r2SCAN run on Ca₂SnPbO₆ (No. 225) (remark: doubtful) finished: theoretical direct band gap = 0.838 eV
PBEsol run on GaAlN₂ (No. 156) finished: theoretical direct band gap = 2.811 eV
PBEsol run on Cr2O3 (R-3c), +1% biaxial strain in the (11-20) plane finished: theoretical direct band gap = 1.404 eV; vs experimental value: Cr2O3 (corundum, R-3c): smallest direct gap 3.2 eV (film, 300 K, UV-Vis-IR absorption)
AM05 run on MnZnO3 (R32) finished: theoretical direct band gap = 1.116 eV
LDA run on KSn₂Cl₅ (No. 140), at 2 GPa finished: theoretical direct band gap = 2.557 eV
LDA run on cubic SrTiO₃, +1% uniaxial strain along [111] finished: theoretical direct band gap = 2.128 eV; vs experimental value: unstrained SrTiO3 (cubic perovskite, Pm-3m): smallest direct gap 3.75 eV
HSE06@PBE run on cubic Rb₂S, -3% biaxial strain in the (001) plane, other dimensions held finished: theoretical direct band gap = 3.463 eV
PBE0@PBE run on KAsO₂ (No. 57), +1% biaxial strain in the (100) plane finished: theoretical direct band gap = 5.962 eV
HSE06@PBE run on Rb₄P₃Br₃ (No. 8) finished: theoretical direct band gap = 2.767 eV
B3LYP run on YTlS₂ (No. 194) finished: theoretical direct band gap = 3.631 eV
HSE06 run on cubic CsSnBr₃ (No. 221) finished: theoretical direct band gap = 0.935 eV
HSE06 run on TiSi₃O₈ (No. 12) finished: theoretical direct band gap = 3.504 eV
HSE06@PBE run on Sn₃SiO₈ (No. 3) finished: theoretical direct band gap = 3.486 eV
HSE06@PBE run on In₂Ga₆Te₃Se₅ (No. 156), +1.2% shear strain between [1-100] and [0001] finished: theoretical direct band gap = 1.059 eV
HSE06 run on KLaTi2O6 (I-42m) finished: theoretical direct band gap = 3.399 eV
LDA run on WMo₃O₁₂, free-standing 2D crystal finished: theoretical direct band gap = 2.115 eV